DFT results

formula & space group & case & functional & remark & calculated direct band gap [eV] & observed \\
\hline
SnMg2GeO6 & R3 & - & PBEsol0 & - & 5.076 & - \\
HgCd5S6 & P3m1 & on the lattice of Cd5HgSe6 & HSE06+D3(BJ)-ATM & - & 1.388 & - \\
TiSrN2 & P4/nmm & at 20 GPa & HSE06 & - & 1.663 & TiSrN2 (P4/nmm) at ambient pressure: band gap = 1.63 eV (polycrystal, optical absorption edge) \\
Ba2SnTiO6 & Amm2 & - & PBE & - & 2.719 & - \\
PtKS6I & P312 & on the lattice of KNiS6I & PBEsol & doubtful: the gap is so narrow that the bands may be crossed or inverted & 0.203 & - \\
PdPtS4 & - & isolated sheet & PBE0@PBE & - & 2.665 & - \\
Ga2In2Se3Te & P3m1 & - & r2SCAN & - & 0.229 & - \\
PtRbCsI6 & F-43m & -0.8% biaxial strain in the (111) plane & HSE06@PBE & - & 1.194 & - \\
Ti2ScKO6 & Amm2 & - & PBE0 & - & 5.406 & - \\
GaN & R-3m & - & HSE06@PBE & - & 1.909 & GaN (2H, P63mc): band gap = 3.39 eV (300 K) \\
AlIn2N3 & I-4m2 & - & PBE & - & 0.412 & - \\
4H-ZnSe & P63mc & - & PBE0@PBE & - & 3.169 & ZnSe (F-43m): band gap = 2.7 eV (bulk) \\